Computed values

Calculations on cubic Y3O3N (Pm-3m, cubic) with DFT-r2SCAN yield a magnetic moment of 0.0 μB per atom. Calculations on tetragonal SnMg2S4 (I-4, tetragonal) with DFT-r2SCAN yield a heat of formation of -1.1 eV/atom. With DFT-r2SCAN, we obtain for tetragonal NbTaC2 (I41/amd, tetragonal) an atomic volume of 11 A^3/atom. Calculations on K2MnSiSe4 (I-42m) with DFT-r2SCAN yield an atomic volume of 27 A^3/atom. Calculations on Ni2FeO6 (P-31m) with r2SCAN+U yield an atomic volume of 10 A^3/atom. With r2SCAN+rVV10, we obtain for cubic Rh2MnSc (Fm-3m, cubic) a heat of formation of -0.8 eV/atom. Calculations on MnScTiO4 (C2/c) with r2SCAN+U yield a heat of formation of -3.1 eV/atom. With DD-r2SCANH with spin-orbit coupling, we obtain for cubic perovskite rubidium magnesium fluoride (Pm-3m, cubic) an E_g^dir − E_g (DD-r2SCANH) of 0.04 eV. Calculations on the (105) surface of tetragonal CdZr2 (I4/mmm, tetragonal) with DFT-r2SCAN yield a surface energy γ of 1.6 J/m^2. With r2SCAN+U, we obtain for triclinic Cs3NiO6 (P-1, triclinic) a heat of formation of -1.1 eV/atom. With DFT-PBE, we obtain for monoclinic Zn(OH)2·2H2O (C2, monoclinic) (compare: mixture) a DFT-PBE atomic volume of 8.56 A^3/atom and a ΔE_f (PBE) of -1.070 eV/atom. Calculations on monoclinic NiMn (C2/m, monoclinic) with r2SCAN+rVV10 yield an atomic volume of 12 A^3/atom. When NiMn (P4/mmm) is measured, the volume is 11.89 Å³/atom (diffraction).